NaAuS (Cmcm) by r²SCAN+D4 -> average electron effective mass 0.46 mₑ
Pd2B (Pnnm), -3.6% biaxial strain in the (100) plane by PET-MAD-S 1.6 (machine-learned potential) (remark: without LO-TO splitting) -> highest-frequency Γ mode without LO–TO splitting 616 cm^-1
MgBePH (P3m1) by MACE-MPA-0 (machine-learned potential) -> cell volume per atom 12.2 Å³/atom
TlSiS3 (P-31m), +1.5% biaxial strain in the (0001) plane, other dimensions held by r²SCAN+D3(BJ) (remark: without LO-TO splitting) -> highest-frequency Γ mode without LO–TO splitting 525 cm^-1
InGa5P3Sb3 (P3m1) by r2SCAN -> crystallographic density Dx 5.024 g/cm³, mean distance to the closest neighbouring atom 2.479 Å, cell parameter a 4.142 Å, c 20.50 Å, ⟨d⟩ from the Ga site to its 4 NNs 2.528 Å
CuVO3 (Cmcm) by SOGGA -> DOS within ~0.2 eV of EF 0.309 states/eV per atom
WAlO4 (C2/m), +0.5% biaxial strain in the (010) plane by HSE06 -> cell volume per atom 9.9 Å³/atom; vs measured: unstrained WAlO4 (C2/m): volume 9.78 Å³/atom (diffraction)
Al3B2As5 (Imm2), +1.5% biaxial strain in the (100) plane by HSE06 -> distance from As to its farthest first-shell neighbor 2.478 Å, out-of-plane strain ε⊥ for the (100) orientation -0.651 %